orthorhombic Cd7S3Se2Te2 [Imm2, #44] ((010) biaxial strain, ε = +1%) was studied in PBE, where its theoretical smallest direct gap equals 0.365 eV.
half-Heusler YNiSb was studied in r2SCAN, where its theoretical smallest direct gap equals 1.308 eV.
monoclinic GeSi2N4 [P2_1/m, #11] (ε_[010] = -0.8%, uniaxial) was studied in revPBE, where its theoretical smallest direct gap equals 3.996 eV.
Pb2ZrTiO4S2 [I4mm] was studied in HSE06, where its theoretical smallest direct gap equals 2.663 eV.
BiTeBr [Pnma] was studied in r²SCAN+D3(BJ), where its theoretical smallest direct gap equals 1.494 eV. In experiments on BiTeBr (P3m1), the smallest direct gap is 0.5 eV (295 K, absorption edge).
Within HSE06, rhombohedral SnPbSeTe [R3m, #160] is found to have a theoretical smallest direct gap of 0.605 eV.
Within HSE06@PBE, monoclinic Cd4SSe2Te [Pm, #6] ((001) biaxial strain, ε = +1%) is found to have a theoretical smallest direct gap of 1.018 eV.
trigonal Al2BN3 [P3m1, #156] was studied in PBEsol, where its theoretical smallest direct gap equals 4.454 eV.
Within PBE+D3, monoclinic Cd4Zn2Se3Te3 [Cm, #8] (ε_[010] = -3.6%, uniaxial) is found to have a theoretical smallest direct gap of 0.302 eV.
Within revPBE, tetragonal hafnium(IV) selenide (HfSe2) [P4_2/nmc, #137] (at 1 GPa) is found to have a theoretical smallest direct gap of 0.303 eV. When HfSe2 (1T, P-3m1) at ambient pressure is measured, the smallest direct gap is 2.02 eV (reflectivity).
Within r2SCAN, a nanosheet of stannous selenide (SnSe) (ε_biax = +1.5% in plane) (remark: doubtful: it relaxed to a cell whose proportions differ from the given one's by over 8%) is found to have a theoretical smallest direct gap of 1.714 eV.
A nanosheet of InGaSSe was studied in r²SCAN+D3(BJ), where its theoretical smallest direct gap equals 1.873 eV.
NaCl-type sodium bromide (at 8 GPa) was studied in GLLB-SC, where its theoretical smallest direct gap equals 8.326 eV. As measured, NaBr (Fm-3m) at ambient pressure has a band gap of 7.4 eV.
monoclinic zirconium(IV) oxide (+2% [010] uniaxial strain, lateral dimensions fixed) was studied in HSE06@PBE, where its theoretical smallest direct gap equals 5.615 eV. Measurements on unstrained ZrO2 (monoclinic, P21/c) find a smallest direct gap of 5.3 eV (electron energy loss spectroscopy).
Within PBEsol, orthorhombic Cd2ZnS2Se [Imm2, #44] (ε_[010] = -3.6%, uniaxial) is found to have a theoretical smallest direct gap of 0.955 eV.
Within GLLB-SC, perovskite barium zirconium trisulfide [Pnma, #62] ((010) biaxial strain, ε = -4.5%) is found to have a theoretical smallest direct gap of 1.653 eV. Measurements on unstrained BaZrS3 (distorted perovskite, Pnma) find a band gap of 1.83 eV (powder, diffuse reflectance and transmittance).
Within HSE06, monoclinic Cd4SSeTe2 [Pm, #6] (at 1 GPa) is found to have a theoretical smallest direct gap of 1.058 eV.
Within LDA, 24R-SiC [R3m] (+2.4% shear strain between [0001] and [1-100]) is found to have a theoretical smallest direct gap of 2.697 eV. Experiment gives unstrained SiC (3C, F-43m) a smallest direct gap of 6.0 eV (298 K).
tetragonal Sr3HfSn2O9 [P4/mmm, #123] was studied in HSE06, where its theoretical smallest direct gap equals 4.029 eV.
A nanosheet of WSSe (+2% uniaxial strain along the shortest lattice vector) was studied in HSE06@PBE, where its theoretical smallest direct gap equals 2.027 eV.
trigonal SrMg2Bi2 [P-3m1, #164] (in the BaMg2Bi2 lattice) was studied in HSE06@PBE, where its theoretical smallest direct gap equals 0.774 eV.
Within PBE0@PBE, monoclinic lithium metaniobate (LiNbO3) [C2/m, #12] (ε_[010] = +1%, uniaxial) is found to have a theoretical smallest direct gap of 6.443 eV. In the lab, unstrained LiNbO3 (R3c) shows a smallest direct gap of 4.12 eV (optical absorption).
ilmenite-type magnesium metastannate [R-3, #148] (at 3 GPa) was studied in PBE+D3(BJ), where its theoretical smallest direct gap equals 2.651 eV.
YInN2 [P-3m1] (at 8 GPa) was studied in GLLB-SC, where its theoretical smallest direct gap equals 2.418 eV.